{"compound": "HgZnTe2", "space_group": "R3m", "system": "+2.4% biaxial strain in the (11-20) plane", "method": "DFT (PBE)", "remark": "without LO-TO splitting", "highest phonon wavenumber at q = 0 (without LO–TO splitting) [cm⁻¹]": 152}
{"compound": "tungsten molybdenum sulfide WMoS4", "system": "2D form", "method": "GFN1-xTB (tight binding)", "hole eff. mass (directional harmonic avg.) [m_e]": 1.171}
{"compound": "intermetallic Be5Fe2Al4", "space_group": "C2/m, monoclinic", "system": "biaxial ε_∥ = -3.6%, (001) plane", "method": "SevenNet-l3i5 (machine-learned potential)", "strain-induced change in total energy [meV atom⁻¹]": 24.56, "mean in-plane stress σ_∥ (positive = tensile) [GPa]": -10.46}
{"compound": "SnGeO2", "space_group": "Cmc21, orthorhombic", "method": "optB88-vdW", "electron effective mass [m_e]": 0.40}
{"compound": "Al12As9SbP2", "space_group": "Pm, monoclinic", "system": "biaxial ε_∥ = +2.4%, (010) plane", "method": "DFT (PBE)", "remark": "doubtful", "electron effective mass [m_e]": 0.17}
{"compound": "hexagonal antiperovskite Ba3NaN", "system": "biaxial ε_∥ = -1%, (10-10) plane", "method": "PET-OMat-S (machine-learned potential)", "strain-induced change in total energy [meV atom⁻¹]": 0.671, "mean in-plane stress σ_∥ (positive = tensile) [GPa]": -0.255}
{"compound": "WMoO4", "space_group": "P-3m1", "method": "LDA (VWN)", "electron effective mass [m_e]": 0.64}
{"compound": "ReO3-type tungsten trioxide", "system": "biaxial ε_∥ = -1%, (110) plane", "measured": "unstrained WO3 (P21/c): smallest direct gap 3.5 eV (direct optical gap, photoelectrochemical)", "method": "DFT (PBEsol)", "calculated E_g (direct) [eV]": 1.560}
{"compound": "tin platinum sulfide SnPtS4", "space_group": "P2/m, monoclinic", "system": "biaxial ε_∥ = +1%, (100) plane", "method": "PET-OMat-S+D3(BJ) (machine-learned potential)", "remark": "without LO-TO splitting", "highest phonon wavenumber at q = 0 (without LO–TO splitting) [cm⁻¹]": 332}
{"compound": "GeHfO4", "space_group": "P21, monoclinic", "method": "HSE06@PBE", "calculated E_g (direct) [eV]": 6.192}
{"compound": "indium gallium arsenide InGaAs2", "space_group": "P3m1, trigonal", "system": "with the lattice vectors of InGaSb2", "method": "DFT (PBE)", "G_VRH [GPa]": 20.64, "modulus of elasticity (Hill average) [GPa]": 41.57, "single-crystal elastic constant C11 [GPa]": 42.92, "single-crystal elastic constant C12 [GPa]": 1.46, "single-crystal elastic constant C13 [GPa]": -2.25, "single-crystal elastic constant C33 [GPa]": 46.79}
{"compound": "Ti2Fe4SnC", "space_group": "P4/mmm", "method": "revTPSS", "calculated E_gap [eV]": 0.00}
{"compound": "B2 ZnAu", "method": "DFT (r2SCAN)", "average DOS within approximately ±0.2 eV of the Fermi level [states/eV per atom]": 0.226}
{"compound": "platinum ditelluride", "space_group": "P-3m1, trigonal", "system": "[0001] axis strained uniaxially by +1%", "method": "rev-vdW-DF2", "remark": "without LO-TO splitting", "highest phonon wavenumber at q = 0 (without LO–TO splitting) [cm⁻¹]": 164}
{"compound": "cesium rubidium magnesium selenide CsRbMgSe2", "space_group": "P-4m2, tetragonal", "method": "PET-OMat-S+D3(BJ) (machine-learned potential)", "G_VRH [GPa]": 9.68, "modulus of elasticity (Hill average) [GPa]": 25.77, "single-crystal elastic constant C11 [GPa]": 34.64, "single-crystal elastic constant C12 [GPa]": 24.67, "single-crystal elastic constant C13 [GPa]": 17.43, "single-crystal elastic constant C33 [GPa]": 41.00}
{"compound": "VReSe2S2", "system": "sheet, -1% uniaxial strain in its plane, at right angles to a shortest lattice vector", "method": "PW91", "remark": "doubtful", "ionisation energy [eV]": 5.30}
{"compound": "TiSF2", "space_group": "P4/mmm, tetragonal", "method": "DFT (PBEsol)", "remark": "doubtful: the gap is so narrow that the bands may be crossed or inverted", "calculated E_g (direct) [eV]": 0.185}
{"compound": "BiSbTe3", "space_group": "Pmc21, orthorhombic", "system": "biaxial ε_∥ = +1.6%, (001) plane", "method": "r²SCAN+rVV10", "calculated E_gap [eV]": 0.56}
{"compound": "indium manganese oxide In2Mn4O9", "space_group": "C2/m, monoclinic", "method": "DFT (r2SCAN)", "largest single-site spin moment (m_max) [μB]": 3.770}
{"compound": "hafnium titanium nitride HfTi3N4", "space_group": "Cmmm, orthorhombic", "method": "DFT (r2SCAN)", "mean atomic volume [Å³/atom]": 10.1}
{"compound": "cubic cesium tin bromide", "space_group": "Pm-3m, cubic", "method": "WC", "hole eff. mass (directional harmonic avg.) [m_e]": 0.060}
{"compound": "gupeiite (triiron silicide)", "measured": "net moment 1.2 μB/atom (roughly)", "method": "DFT (r2SCAN)", "net magnetic moment μ [Bohr magnetons per atom]": 1.65}
{"compound": "γ-gallium selenide", "space_group": "R3m, rhombohedral", "measured": "band gap 2.1 eV (Photoluminescence)", "method": "r²SCAN+D4", "calculated E_gap [eV]": 1.24}
{"compound": "gallium aluminum indium nitride Ga3AlIn2N6", "space_group": "P31m, trigonal", "system": "[1-100] axis strained uniaxially by -3%", "method": "mBJ", "electron effective mass [m_e]": 0.23}